Computed values

formula, space group, functional, remark, result, expt.
Ti3Al, Fm-3m, DFT (LDA), -, energy of formation -0.14 eV/atom, Ti3Al (P63/mmc): formation enthalpy = -100 kJ/mol
Ge1 N2 Sr1, R-3m, "a learned potential, on a structure that the potential relaxed and DFT didn't", -, "volume by a learned potential, on a structure that it relaxed and DFT didn't 12.38 Å³ per atom; formation energy by a learned potential, on a structure that it relaxed and DFT didn't -0.209 eV per atom; energy above rivals by a learned potential, on a structure that it relaxed and DFT didn't 510 meV per atom", -
Br1 Eu1 Mg1 P1, P6_3mc, r2SCAN+rVV10, the magnetic order is undecided, net moment 1.75 μB/atom, -
LaRhGe3, I4mm, "PBEsol, at 300 K with vibrations", -, volume at 300 K with vibrations by PBEsol 19.59 Å³ per atom, -
Pt2 S3 Tl1, R-3m, DFT (r2SCAN), -, electronic permittivity by r2SCAN 11.39, -
Hg1 O4 Sc2, C2/m, DFT (r2SCAN), -, volume 14.2 Å³/atom, -
Al1 Co2 Na3 O6, C2/m, DFT (r2SCAN), -, density 4.61 g/cm³; energy above competing phases 9 meV/atom; cohesive energy 4.76 eV/atom, -
ordered TaTe0.5Se1.5, P6_3mc, optB86b-vdW, -, density 8.77 g/cm³; energy above competing phases 19 meV/atom; states at Fermi level 1.01 per eV per atom, -
cubic YHO, F-43m, DFT (r2SCAN), -, volume 12.2 Å³/atom, -
C2 Cl1 N1 S5, P1, r2SCAN+D4, -, density 2.20 g/cm³; energy above competing phases 260 meV/atom, -
Ag1 Cr1 O8 S2, C2/m, r2SCAN+U, -, energy of formation -1.58 eV/atom, -
Br4 Cu1 K1, P2_1/c, r2SCAN+rVV10, -, density 3.99 g/cm³; energy above competing phases 53 meV/atom; cohesive energy 2.66 eV/atom, -